## monoclinic LaCuS2 [P21/c], uniaxial [010] strain of +2%
HSE06 results
computed band-gap energy: 2.1 eV

## orthorhombic Au2PbP2 [Cmcm], ε_biax = +1.5% in the (001) plane, all other strains zero
PBEsol results
computed band-gap energy: 0.0 eV

## rhombohedral GaP [R-3m], -0.5% equibiaxial strain in (11-20)
HSE06 results
computed band-gap energy: 1.5 eV
observed: unstrained GaP (phase not stated): band gap = 2.34 eV (indirect, valence band top at zone centre to X)

## monoclinic TaSbO5 [Pm], uniaxial [010] strain of +2.4%
AM05 results
computed band-gap energy: 0.7 eV

## cubic KMgWNbO6 [F-43m]
r2SCAN results
computed band-gap energy: 0.0 eV

## In2SeS, sheet
HSEsol results
computed band-gap energy: 2.6 eV

## O1-NiO2 [P-3m1]
LDA+U results
computed band-gap energy: 1.2 eV

## orthorhombic Ta2Nb2MoC5 [Imm2]
PBE results
computed band-gap energy: 0.0 eV

## elpasolite Cs2LiYCl6, +1% equibiaxial strain in (110)
HSE06@PBE results
computed band-gap energy: 6.5 eV
observed: unstrained Cs2LiYCl6 (Fm-3m): band gap = 7.5 eV (estimate from optical spectroscopy)

## tetragonal Cs3ZnCl5 [I4/mcm], +1.5% strain along the [100] axis, no transverse cell relaxation
HSE06@PBE results
computed band-gap energy: 5.8 eV

## rhombohedral GaFe3O6 [R3]
HSE06 results
computed band-gap energy: 3.3 eV

## trigonal LaFe2TiO6 [P3m1]
PBE results
computed band-gap energy: 0.0 eV